Computed values

When ordered Mg0.2Zn0.8Se in Pmn21, #31 is calculated with HSE06, the calculated Eg^dir is 2.41 eV.
We ran r2SCAN on LiTl3Ag2Mg2Hg2S10 in C222 and found that its calculated Eg^dir is 0.65 eV.
When ordered AgInSe1.5S0.5 in C2, #5 is calculated with HSE06, the calculated Eg^dir is 1.17 eV.
When Ag1 As1 O1 Th1 in R-3m, #166 is calculated with HSE06, the calculated Eg^dir is 1.50 eV and the calculated band gap including spin-orbit coupling is 1.26 eV.
We ran HSE06 on RbKLi2O2 in Pcca and found that its calculated Eg^dir is 4.16 eV.
When Na2GeSe3 in P21/c is calculated with HSE06, the calculated Eg^dir is 2.67 eV and the calculated band gap including spin-orbit coupling is 2.62 eV. When it is measured, the band gap is 2.6 eV (absorption edge in optical transmission).
We ran HSE06 on Ga1 Lu1 O3 in P63cm, #185 and found that its calculated Eg^dir is 4.60 eV and its calculated band gap including spin-orbit coupling is 4.56 eV.
When Co1 La2 Li1 O6 in P21/c, #14 is calculated with HSE06, the calculated Eg^dir is 1.81 eV.
We ran HSE06 on O3 Ra1 Sn1 in P63/mmc, #194 and found that its calculated Eg^dir is 2.90 eV and its calculated band gap including spin-orbit coupling is 2.82 eV.
When Ag1 Al1 Te4 Zn2 in I-42m, #121 is calculated with HSE06, the calculated Eg^dir is 2.08 eV.
When H1 K2 Sb1 in I4mm, #107 is calculated with HSE06, the calculated Eg^dir is 2.05 eV and the calculated band gap including spin-orbit coupling is 1.88 eV.
We ran HSE06 on Pb5HfSi4O15 in P1 and found that its calculated Eg^dir is 3.39 eV.
We ran HSE06 on LiGaSe2 in P-4m2 and found that its calculated Eg^dir is 2.38 eV. In experiments on LiGaSe2 (Pna21), the band gap is 3.3 eV (powder, diffuse reflectance).
We ran HSE06 on Ba1 Ce1 N3 Ti1 in P21/c, #14 and found that its calculated Eg^dir is 1.99 eV and its calculated band gap including spin-orbit coupling is 1.91 eV.
We ran HSE06 on As1 B4 P3 in P-43m, #215 and found that its calculated Eg^dir is 1.91 eV.
When stannite Ag2ZnGeSe4 is calculated with HSE06, the calculated Eg^dir is 0.82 eV.